Simulation summary

* Mg4H7F (space group Amm2), -1.5% uniaxial strain along [010]: GW (G0W0@PBE) calculated minimum direct energy gap 6.982 eV
* ordered ScIn0.5Ga0.5O3 (space group R3): HSE06 calculated minimum direct energy gap 5.178 eV
* Bi2O3 (space group P-3m1): r2SCAN calculated minimum direct energy gap 1.923 eV [experiment: Bi2O3 (β, tetragonal, P-421c): band gap = 2.58 eV]
* SnTiPb2O6 (space group Pmm2), +1.5% biaxial strain in the (001) plane: r2SCAN calculated minimum direct energy gap 2.677 eV
* stannite-type AZTS, +1.5% biaxial strain in the (110) plane, other dimensions held: HSE06@PBE calculated minimum direct energy gap 1.162 eV
* CdIn2Se4 (cadmium indium selenide) (space group I-42m): HSE06@PBE calculated minimum direct energy gap 1.453 eV [experiment: CdIn2Se4 (α, P-42m): smallest direct gap = 1.65 eV (thermoreflectance)]
* CdBa3F8 (space group Pm-3m): PBE+D3(BJ) calculated minimum direct energy gap 4.739 eV
* GaP (gallium(III) phosphide) (space group R-3m), -1.6% biaxial strain in the (10-10) plane: HSE06@PBE calculated minimum direct energy gap 1.727 eV [experiment: unstrained GaP (phase not stated): smallest direct gap = 2.89 eV (4.2 K)]
* ordered Ge0.5Sn0.5O2 (space group Cmmm), on the lattice of GeTiO4: PBE calculated minimum direct energy gap 1.675 eV
* ordered Ba0.5Sr0.5Hf0.5Ti0.5O3 (space group F-43m), -2.25% biaxial strain in the (001) plane: GW (G0W0@PBE) calculated minimum direct energy gap 4.061 eV
* PbZrSr2O6 (space group Amm2): HSE06 calculated minimum direct energy gap 2.368 eV
* γ-tellurium(IV) oxide, +1.5% biaxial strain in the (001) plane: PBE+D3 calculated minimum direct energy gap 3.028 eV [experiment: unstrained TeO2 (alpha-TeO2 (paratellurite), P41212): smallest direct gap = 3.79 eV (powder, diffuse reflectance spectroscopy)]
* ordered YIn0.5Ga0.5O3 (space group P-6m2), at 4 GPa: HSEsol calculated minimum direct energy gap 4.299 eV
* Ta2Y5LaO14 (space group C2/m): HSE06@PBE calculated minimum direct energy gap 5.418 eV
* Se (elemental selenium) (space group P3121), -2.4% biaxial strain in the (0001) plane: HSE06@PBE calculated minimum direct energy gap 0.789 eV [experiment: unstrained Se (P3221): smallest direct gap = 1.95 eV (at an unstated temperature)]
* Cs2SiF6 (caesium hexafluorosilicate) (space group Fm-3m), at 10 GPa: r2SCAN calculated minimum direct energy gap 9.530 eV
* 15R-zinc(II) sulfide, at 6 GPa: PBEsol calculated minimum direct energy gap 2.402 eV [experiment: ZnS (zincblende, F-43m) at ambient pressure: band gap = 3.68 eV (300 K)]
* Bi5SbSe2Te7 (space group P3m1), +0.5% biaxial strain in the (0001) plane: PBEsol+D3(BJ) (remark: doubtful: the gap is so narrow that the bands may be crossed or inverted) calculated minimum direct energy gap 0.119 eV
* ordered MoSe0.5Te1.5 (space group P3m1), +1.5% biaxial strain in the (0001) plane, other dimensions held: HSE06@PBE calculated minimum direct energy gap 1.306 eV
* AgRbO (space group I4/mmm): HSE06@PBE calculated minimum direct energy gap 2.980 eV
* 1T-SnSe2 (space group P-3m1): GW (G0W0@PBE) calculated minimum direct energy gap 1.391 eV [experiment: smallest direct gap = 1.97 eV (CdI2 type, single crystal, 77 K, allowed direct transitions, optical absorption edge)]
* monoclinic zirconium(IV) molybdate (space group C2/c), +1.5% biaxial strain in the (010) plane: HSE06@PBE calculated minimum direct energy gap 4.665 eV
* beta-trisilicon tetranitride, -1.5% biaxial strain in the (10-10) plane: PBEsol calculated minimum direct energy gap 4.580 eV [experiment: unstrained Si3N4 (Fd-3m): band gap = 5.05 eV]
* sulvanite-type copper niobium sulfide, +2% uniaxial strain along [001]: PBEsol calculated minimum direct energy gap 2.025 eV